DFT results

We ran LAK on Cs₂W₃O₉(TeO₃) [P6₃, #173] and found that its V/N is 17 Å³ per atom. When it is measured, the volume is 16.03 Å³/atom (296 K, diffraction). When CdSc2S4 [Fd-3m] is calculated with B3LYP, the V/N is 23 Å³ per atom. We ran HSE06 on ε-Cu3Sn [Cmcm] and found that its V/N is 14 Å³ per atom. As measured, it has a volume of 14.27 Å³/atom (293 K, diffraction). We ran AM05 on Mn5Si3-type pentatitanium trisilicide and found that its V/N is 15 Å³ per atom. As measured, it has a volume of 15.57 Å³/atom (diffraction).